{"compound": "cubic zinc sulphide", "method": "DFT (r2SCAN)", "static dielectric constant": 8.5, "experimental value": "static permittivity 8.37 (300 K)"}
{"compound": "triclinic Li5 Ni3 O10 Ti2", "space_group": "P-1", "system": "temperature: 300", "method": "Boltzmann equation in the hybrid HSE06", "mean width of the phonons, as a share of their frequency, at 300 K by the Boltzmann equation in HSE06 [%]": 3.16, "share of the lattice thermal conductivity that is tunnelling between modes at 300 K by the Boltzmann equation in HSE06 [%]": 13.81}
{"compound": "tetragonal Al1 Cu1 S4 Zn2", "space_group": "I-42m", "method": "DFT (r2SCAN)", "density [g/cm³]": 3.83, "energy above competing phases [meV/atom]": 1, "cohesive energy [eV/atom]": 3.75}
{"compound": "rhombohedral Al4 C5 Ta2", "space_group": "R-3m", "method": "r2SCAN+rVV10", "formation energy [eV/atom]": -0.36}